First-principles data

With LDA, we obtain for a sheet of MoSe2 (+2% biaxial strain in its plane) a lowest q = 0 optical phonon frequency ν_opt (minus sign if imaginary) of 167.8 cm-1.
Calculations on MnPtPd2Fe4 [Pmmm, No. 47] with LDA (VWN) yield a total magnetic moment per atom of 1.95 μ_B/atom.
With PBEsol, we obtain for α-NaH2N [Fddd] (+4.5% uniaxial strain along [001]) (remark: without LO-TO splitting) a highest optical phonon frequency at Γ of 3355 cm-1. Experiment gives unstrained NaH2N (Fddd) a highest zone-centre phonon of 3258 cm⁻¹ (powder, 295 K, Raman spectroscopy).
Calculations on ordered Zr0.25Ti0.75O2 [P2/m, No. 10] with PBE yield a directional harmonic mean hole mass ⟨1/mh*⟩⁻¹ of 2.360 m₀.
With HSE06@PBE, we obtain for a two-dimensional crystal of Bi2BrICl4 (+0.5% equibiaxial in-plane strain) a calculated band gap of 3.86 eV.
Calculations on Cd2Zn2S3Se [P3m1, No. 156] with HSE06@PBE yield a calculated band gap of 2.28 eV.
Calculations on AlBNP [P-6m2, No. 187] (-2.4% (0001) biaxial strain) with PBE+D3(BJ) (remark: without LO-TO splitting) yield a highest optical phonon frequency at Γ of 1115 cm-1.
Calculations on a two-dimensional crystal of Ga4N3Cl3 (uniaxial Δa/a0 = +1%, with a the shortest lattice vector) with PET-OMat-S+D3(BJ) (machine-learned potential) yield an E(ε) − E(0) of 1.068 meV/atom and a uniaxial stress as force per unit width (positive for tension) of 1.246 N/m.
Calculations on ordered W0.5Mo0.5O3 [P4/nmm, No. 129] with PBE (remark: doubtful: the gap is so narrow that the bands may be crossed or inverted) yield a calculated band gap of 0.03 eV.
With revPBE, we obtain for ordered In0.5Ga0.5N [P3m1, No. 156] (under uniaxial strain of +0.5% in the [0001] direction) an electron effective mass of 0.06 m₀.
Calculations on TaMo2C3 [P-6m2, No. 187] with PBE yield an a of 2.960 angstrom, a c-axis lattice parameter of 17.09 angstrom, a D_calc of 10.47 g/cm^3, a mean nearest-neighbor separation of 2.205 angstrom, a shortest Ta–neighbor distance in the first coordination shell of 2.239 angstrom and a distance from Ta to its farthest first-shell neighbor of 2.288 angstrom.
With LDA, we obtain for In4AlP2Sb3 [Imm2, No. 44] (+1% (001) biaxial strain) (remark: doubtful: the gap is so narrow that the bands may be crossed or inverted) a calculated minimum direct band gap of 0.031 eV.
Calculations on CuHfF6 [P-1, No. 2] with PBEsol yield a formation energy of -2.88 eV/atom.
Calculations on Hg2BiCl [R3m, No. 160] with PET-OMat-S (machine-learned potential) (remark: without LO-TO splitting) yield a highest optical phonon frequency at Γ of 122 cm-1.
With HSE06@PBE, we obtain for CsNaCl2 [R-3m] (+3% biaxial strain in the (0001) plane, other dimensions held) a calculated minimum direct band gap of 5.711 eV.
With PBE, we obtain for R-phase BiFeO3 a maximum spin magnetic moment on a single atom of 3.643 Bohr magnetons. When it is measured, the ordered moment is 3.8 μB (for Fe, approximate).